Simulation summary

DFT-PBEsol gives CdZnGaAl$_{2}$ (space group I4mm) a formation energy from the elements of 0.08 eV atom⁻¹.
MS1 predicts that scandium digermanide (space group Cmcm) (+2.4% uniaxial strain along [001]) has a theoretical band gap of 0.00 eV. Experimentally, unstrained ScGe2 (Cmcm) has a band gap of 0 eV (a metal, no gap).
DFT-PBEsol gives Cs$_{2}$GeF$_{2}$Cl$_{4}$ (space group I4/mmm) (+3% biaxial strain in the (001) plane) a theoretical band gap of 3.22 eV.
DFT (LDA) gives SrPb$_{2}$SnO (space group P4/mmm) (on the lattice of Ba2SrSnO) (remark: doubtful) a DOS within ~0.2 eV of E$_{F}$ of 0.265 states/eV per atom.
AM05 predicts that Hf$_{2}$V$_{3}$Mn (space group R$\bar{3}$m) has a theoretical band gap of 0.00 eV.
hybrid DFT (HSE06) predicts that Ti$_{2}$Co (space group I4/mcm) has a formation energy from the elements of -0.06 eV atom⁻¹.
r2SCAN+D3(BJ) gives Mg3Sb2O8 (space group R-3m) an orientationally averaged electronic relative permittivity ε$_{r}$,∞ of 3.436, an orientationally averaged refractive index in the long-wavelength limit of 1.854 and a refractive index difference n$_{e}$ − n$_{o}$ of 0.057.
BEEF-vdW predicts that vanadyl molybdate (space group P4/n) (remark: doubtful: it relaxed to a cell whose proportions differ from the given one's by over 8%) has a maximum spin magnetic moment on a single atom of 0.909 μB. In experiments on VMoO5 (P4/n), the ordered moment is 0.41 μB (for V, 2 K, neutron powder diffraction).